DFT results

At the r²SCAN level, CaCu₂O₄ (Ibam) shows a shear modulus of 28 GPa and an E-modulus of 74 GPa.

At the r²SCAN level, Cs₃TaO₄ (Pnma) shows a ρ of 5.34 g/cm³, an energy relative to the most stable decomposition products of -112 meV per atom and a cohesive energy E_c of 5.10 eV atom⁻¹.

At the r²SCAN+rVV10 level, Ba₄Hf₃O₈(O₂)₂ (C2/c) shows a magnetic moment per atom of 0.00 Bohr magnetons per atom.

According to RPBE, the (001) surface plane of MgNi₂₆Pd₂In₈Ga₃N₈ (Pm) has an adsorption energy of atomic oxygen at the GGA-RPBE level of 0.31 eV, an adsorption energy of CO calculated with the RPBE functional of -1.17 eV and a RPBE adsorption energy of O relative to that of CO of 1.48 eV.

According to r²SCAN, ZnAl₂P₂S (Imm2) has a ρ of 2.92 g/cm³ and a cohesive energy E_c of 3.89 eV atom⁻¹.

According to r²SCAN, NaNb₂O₄ (Pmmn) has a ρ of 4.99 g/cm³, an energy relative to the most stable decomposition products of 74 meV per atom, a cohesive energy E_c of 6.18 eV atom⁻¹ and a density of states at the Fermi level of 0.13 per eV per atom.

At the HSE06 level, BaMo₃(OH)S₃ (P2₁/m) shows a calculated VBM–CBM gap of 0.14 eV.

According to r²SCAN+rVV10, the (001) surface of SrB2O4 (Pbcn) has a surface formation energy of 0.50 J m-2.

At the r²SCAN level, the (114) surface plane of Y₂Ge₅ (Pmmn) shows a surface formation energy of 0.91 J m-2.

At the r²SCAN+rVV10 level, CsTh₂As₃ (P6₃/mmc) shows a shear modulus of 27 GPa and an E-modulus of 69 GPa.

According to r²SCAN, Pt₁₃Ag₂Au₃B₂ (P31m) has a shear modulus of 47 GPa and an E-modulus of 132 GPa.

At the r²SCAN+D4 level, Sc2TaS6 (P-31m) shows a ρ of 4.02 g/cm³, an energy relative to the most stable decomposition products of 113 meV per atom and a density of states at the Fermi level of 0.39 per eV per atom.

According to r²SCAN, the (111) surface plane of NiCuGe₂ (Pmma) (spin polarization neglected) has a work function φ of 4.53 eV.

At the r²SCAN level, V₁₀FeAl (P3̄m1) shows a magnetic moment per atom of 0.00 Bohr magnetons per atom.

At the r²SCAN+rVV10 level, Pb₂InTe₂Br (P2₁/m) shows a bulk modulus B_0 of 25 GPa.

According to r²SCAN+rVV10, BaAgInSe₃ (Cmcm) has a ΔE_f of -1.08 eV atom⁻¹.

At the a fit to the RPA's screening (on r²SCAN's bands) level, Hg₃Cd₄Se₄S₃ (I4̄m2) shows a screening parameter μ of 1.17 Å⁻¹.

At the r²SCAN level, perovskite-type RbNbO3 (Amm2) shows a V/N of 13.8 Å³/atom. Measurements on RbNbO3 (Amm2) find a volume of 13.63 Å³/atom (300 K, diffraction).

According to r²SCAN, the (100) surface of ZrTa2C (Cmmm) has a work function φ of 4.44 eV.

At the r²SCAN level, SrLaPt₆P₂ (P4mm) shows a calculated VBM–CBM gap of 0.00 eV.

According to r²SCAN, barium platinate (BaPtO₃) (Pbca) has a ΔE_f of -1.74 eV atom⁻¹.

At the r²SCAN level, ScH2Cl (P-3m1) shows a ΔE_f of -1.24 eV atom⁻¹.

At the r²SCAN level, La₃InHf₅Se₃S₁₀ (Fmm2) shows a bulk modulus B_0 of 50 GPa.

At the r²SCAN level, CsTi₆W₆N₁₅ (P3̄1m) shows a ΔE_f of -1.05 eV atom⁻¹.

According to the study of doping limits (r²SCAN+rVV10, against HSE06's band edges), Ca3MgSe4 (Cmmm) has a p-type pinning level E_pin − E_VBM of -0.30 eV, an n-type doping limit below the CBM of 0.15 eV and a larger of the n-type and p-type doping limits of 0.15 eV.

At the HSE06 level, CuHgSiPS2 (P21) shows a magnetic moment per atom of 0.00 Bohr magnetons per atom.

At the r²SCAN level, the (112) surface plane of Ag₃Ge₅As₄P₂ (I4̄2m) (remark: may be polar) shows a surface formation energy of 0.79 J m-2.

According to HSE06, In₂Te₂Se (Cc) has a calculated minimum vertical gap between the valence and conduction bands of 1.69 eV.

According to r²SCAN, K₂LiYH₆ (Fm3̄m) has a V/N of 15.6 Å³/atom.

According to r²SCAN, MnCo₃Si₆ (P3̄m1) has a shear modulus of 105 GPa and an E-modulus of 272 GPa.

At the r²SCAN level, Mg11Ga18S36 (P1) shows a V/N of 23.3 Å³/atom.

At the r²SCAN+U+rVV10 level, Cu₇Al₂O₁₀ (P1̄) shows a V/N of 10.0 Å³/atom.